Task: estimate the HSE06+D3 result for an isolated sheet of HfP2O6F2 (space group P-3m1) (2 layers).
Answer: electron affinity 2.46 eV

Task: estimate the optB88-vdW result for a neutral Si vacancy (next to 3 Ru and 6 Zr) in ZrRuSi (space group Cc) (36-atom cell, from the pure elements) (remark: doubtful: it includes the strain energy of another functional's geometry).
Answer: formation energy 3.36 eV

Q: What does DFT-PBEsol give for PdZn3 (space group C2/m)?
A: The density of states within about 0.4 eV of the Fermi level is 0.285 states/eV per atom.

Task: estimate the MS1 result for a neutral Hf_Pd center in ScHfIrPd (space group F-43m) (32-atom cell, from the pure elements) (remark: doubtful: it includes the strain energy of another functional's geometry).
Answer: formation energy 2.88 eV

Task: estimate the PET-OMAD-S (machine-learned potential) result for a neutral H interstitial in GeS (space group Amm2) (24-atom cell, Ge-rich) (remark: doubtful: it includes the strain energy of another functional's geometry).
Answer: formation energy 0.40 eV

Task: estimate the HSEsol result for a (001) film of Co2Ni (about 10 Å thick ({100} on the underlying cubic axes), with Fe for the outermost Co).
Answer: calculated band gap 0.00 eV

Q: What does DFT-r2SCAN give for a Na2PtS2(010) slab (space group Immm) (9.9 Å film)?
A: The electron affinity is 4.81 eV.

Task: estimate the DFT-r2SCAN result for a neutral O_i center in FeAg2CuO4 (space group P2/m) (32-atom cell, from the pure elements) (remark: doubtful).
Answer: formation energy 1.98 eV

Q: What does DFT-PBEsol give for CuAl7 (space group Cm)?
A: The density of states within about 0.4 eV of the Fermi level is 0.349 states/eV per atom.

Task: estimate the SCAN+rVV10 result for a sheet of Mg2SeI2 (space group P-3m1) (2 layers).
Answer: ionization energy 6.43 eV

Task: estimate the r²SCAN+SOC result for a neutral V_Si center (next to 4 Ge, 1 Mo, 1 Si and 4 W) in WMoGeSi3 (space group P4/mmm) (48-atom cell, from the pure elements) (remark: doubtful: it includes the strain energy of another functional's geometry).
Answer: formation energy 1.87 eV

Task: estimate the DFT-HSE06 result for NiWO4 (space group P2/c) (remark: not the ground state).
Answer: calculated widest gap near the Fermi level 3.629 eV, calculated gap between filled and empty levels 3.629 eV and largest spin moment on one atom 1.757 μB
Measurements on it find an optical gap of 3.0 eV (from a Tauc plot that assumes an indirect gap, at room temperature, by optical absorption, on a platelet of compacted powder) and an ordered moment of 2.25 μB (single crystal, for Ni, single-crystal neutron diffraction).